First-principles data

MgTa2O6 (P42/mnm), Ru substituting for Ta, 1 in 8 | r²SCAN+D3(BJ)-ATM (remark: doubtful: it includes the strain energy of another functional's geometry) | substitutional energy 7.58 eV
CaCl2, (101) film, about 14 Å thick, with I for the outermost Cl | hybrid DFT (HSE06) | calculated minimum direct band gap 4.911 eV
In₃Al₂P₃Sb₂ (Cm) | hybrid DFT (HSE06) | calculated minimum direct band gap 1.186 eV
PbCdSn2Se4 (P2/m), neutral Cd-on-Sn antisite (site 2 of 2), 32-atom cell | DFT (r2SCAN) | mean outward NN displacement Δr around the defect -0.080 angstrom | max. displacement of host atoms 0.301 angstrom
(100) Nb₂IrSi₂ surface (P4/mbm), thickness t = 12.2 Å | hybrid DFT (HSE06) (remark: doubtful) | calculated minimum direct band gap 0.391 eV
NiCu₃ (C2/m), Oᵢ⁰, 32 atoms/cell | v2-sregTM (remark: doubtful: the average over energy may be far from the value at the Fermi level itself, and can even change the other way) | density of states within about 0.4 eV of the Fermi energy 0.493 states/eV per atom
(010) PtNi₃Si₄ surface (P2₁/m), thickness t = 8.5 Å | r²SCAN-L (remark: doubtful: it includes the strain energy of another functional's geometry) | surface formation energy 1.66 J/m^2
Cr₃OsS₄ (P-1) | MACE-MPA-0 (machine-learned potential) | E_form -0.34 eV/atom
Pt2Ge (P31m), Cd substituting for Pt (10-fold site), 1 in 18 | DFT (r2SCAN) | substitutional energy 1.09 eV
LaY5P2As4 (C2/m) | hybrid DFT (HSE06) (remark: doubtful: it includes the strain energy of another functional's geometry) | enthalpy of mixing ΔH_mix from the Immm end members La₃PAs₂ and Y₃PAs₂ 13.01 meV/atom
NaLiSn₂Br₆ (R3), Li_Sn⁰ (site 1 of 2), 30 atoms/cell | LC-ωPBE (remark: doubtful) | calculated largest spacing between adjacent energy levels near the Fermi level 4.526 eV | net magnetic moment of the simulation cell (spin only) 1 μB | largest single-site spin moment (m_max) 0.282 μB
MgPtNiAl (F-43m) | DFT (PBEsol) (remark: without LO-TO splitting) | highest-frequency Γ mode without LO–TO splitting 338 cm-1
(11-20) Ba₂NiCu surface (R3m), thickness t = 8.6 Å | DFT (LDA) | density of states within about 0.2 eV of the Fermi energy 0.855 states/eV per atom
(100) NbAu surface (Cmme), thickness t = 7.2 Å | r²SCAN+D3(BJ) | density of states within about 0.2 eV of the Fermi energy 0.610 states/eV per atom
UHg₂ (P6/mmm) | OFR2 | net spin moment 1.11 μB per atom
Na₂BiInSe₄ (P2/m) | WC (remark: doubtful: it includes the strain energy of another functional's geometry) | E_form -0.76 eV/atom
AgSn (I4/m), (100) surface, 5.3 Å film | DFT (LDA) (remark: doubtful: it includes the strain energy of another functional's geometry) | surface formation energy 0.83 J/m^2
chalcopyrite ZnSnSb₂, Nb_Sn, 1/8 substitution | DFT (PBEsol) (remark: doubtful) | substitutional energy 1.94 eV
KNaPuCl₆ (Cm) | LDA+U | largest single-site spin moment (m_max) 4.335 μB
(11-20) SrNiCuSi surface (R3m), thickness t = 10.1 Å | SevenNet-0 (machine-learned potential) | surface formation energy 0.87 J/m^2
InVO₄ (I4₁/a) | MACE-MPA-0 (machine-learned potential) | average volume per atom 11.5 Å3/atom; vs expt.: InVO4 (Cmcm): volume = 13.53 Å³/atom (diffraction)
ordered Hf₀.₂Zr₀.₈Se₂ (C2/m), atomically thin sheet, 1 layer thick | r²SCAN+D3(BJ)-ATM (remark: doubtful) | conduction-band effective mass 0.41 m₀
NbRh₂Al₃ (P4/mmm), Hg_Al (8-fold site), 1/12 substitution | DFT (r2SCAN) | lattice parameter along the a axis 2.976 angstrom | unit-cell edge length c 9.962 angstrom | average of the 8 shortest interatomic distances from the doping site 2.684 angstrom | change in cell volume per atom 2.438 %
MgScNi4 (F-43m), neutral Sc vacancy, 24-atom cell, from the pure elements | hybrid DFT (HSE06) (remark: doubtful: it includes the strain energy of another functional's geometry) | defect formation energy 3.78 eV